Computed values

At the DFT-PBEsol level, GeSi2 (I-4m2) (+1% biaxial strain in the (001) plane) shows a calculated E_g of 0.30 eV.

According to DFT-r2SCAN, tetragonal BaTiO3 (P4mm) has a calculated E_g of 2.19 eV. Experiment gives BaTiO3 (P4mm) a band gap of 3.2 eV.

At the LAK level, rhombohedral CuMnTe2 (R-3m) shows a calculated E_g of 0.00 eV.

According to HSE06@PBE, rhombohedral Na2TaNbO6 (R-3) has a calculated E_g of 4.22 eV.

According to DFT-PBE, rhombohedral TaNb2VN4 (R3m) (1.5 GPa) has a calculated E_g of 0.00 eV.

At the DFT-PBEsol level, K3In3Bi2 (P-6m2) (on the lattice of K3Na3Bi2) shows a calculated E_g of 0.00 eV.

According to rSCAN, monoclinic TaVH (Cm) (+1.5% biaxial (001) strain at constant perpendicular cell length) has a calculated E_g of 0.00 eV.

According to GFN1-xTB (tight binding), hexagonal WSSe (P-6m2) (biaxially strained by +1.6% in the (0001) plane) (remark: doubtful: the gap is so narrow that the bands may be crossed or inverted) has a calculated E_g of 0.11 eV. Measurements on WSSe (P3m1) find an optical gap of 1.89 eV (film, 1 layer, 4 K, reflectance contrast and photoluminescence).